Simulation summary

clinopyroxene ZnSiO₃ [C2/c], oxygen-site nitrogen (N(O)), site 8f at 0.14 0.47 0.47 by r2SCAN with HSE06 band edges => PL FWHM (300 K, electron capture, initial charge 0) 0.79 eV
Gd(NO₃)₃ [P2₁/c] by HSE => calculated energy band gap of an isolated layer 5.36 eV
Sm₂CoScO₆ [P2₁/c], scandium on the cobalt site (Sc(Co)), in the growth that favours it most by r2SCAN with HSE06 band edges => energy of defect formation with the Fermi level at the gap centre 0.42 eV
SrSiN2 [P21/c] by r²SCAN => NN Si–N separation 1.71 Å, NN Sr–N separation 2.58 Å
(101̄) Co₂B₂O₅ surface [P1̄], outermost layer O, subsurface Co, from the bulk band edges by r2SCAN+U => E_vac − E_CBM 2.72 eV
SrCu₂GeSe₄ [Ama2], strontium vacancy (V(Sr)) by r2SCAN with HSE06 band edges (remark: further charges may be stable) => unpaired-spin count for q = -1 1, unpaired-spin count for q = -2 0.00
(010) Y₂Ni₂In surface [Cmmm], outermost layer Y, subsurface Ni and, on the other side, outermost layer In, subsurface Y by r²SCAN => mean surface energy γ 1.25 J m-2, mean tensile surface stress averaged over in-plane directions 0.5 N/m
(001) ZnRuO₄ surface [P2/c], outermost layer O, subsurface O by r²SCAN => isotropic part of the surface stress tensor (positive for tension) -0.9 N/m
Ba₂P₂TeO₉ [P1̄], oxygen-site nitrogen (N(O)), site 2i at 0.47 0.7 0.81 by r2SCAN with HSE06 band edges => E_ZPL (electron capture, initial charge 0) 3.55 eV, structural relaxation energy after a defect of charge 0 captures an electron 1.44 eV, average phonon energy for electron capture in charge state 0 65 meV, lower bound on the Huang–Rhys factor S for electron capture in charge state 0 22.2, classical NMP barrier (e⁻ capture, initial charge state 0) 0.77 eV, PL band maximum ħω_max for radiative capture of a CBM electron in charge state 0 2.11 eV
C6H5O7PSSn2 [P-1] by r2SCAN+rVV10 => mean atomic volume 12.4 Å^3/atom [experimental value: volume 12.98 Å³/atom (293 K, diffraction)]
Ti₃W(PO₄)₆ [R3], oxygen vacancy (V(O)), site 9b at 0.02 0.82 0.05 by r2SCAN with HSE06 band edges (remark: further charges may be stable) => E(2+/1+) - E_VBM 2.68 eV, E_CBM - E(2+/1+) 1.25 eV
(101) BaPtGa₃ surface [I4mm], outermost layer half a layer of Ba, subsurface Ga and Pt and, on the other side, outermost layer half a layer of Ba, subsurface Ga and Ga by r²SCAN => mean surface energy γ 0.89 J m-2, mean tensile surface stress averaged over in-plane directions 1.3 N/m